{"compound": "rock-salt calcium telluride", "method": "PBEsol0", "computed VBM–CBM gap [eV]": 3.05, "lab value": "optical gap = 4.1 eV"}
{"compound": "WTaIrPt", "space_group": "Pmm2", "system": "at 8 GPa", "method": "GGA-PBE", "density of electronic states g(E) within roughly 0.2 eV on either side of the Fermi level [states/eV per atom]": 0.663, "⟨vF⟩ [10⁵ m/s]": 4.226}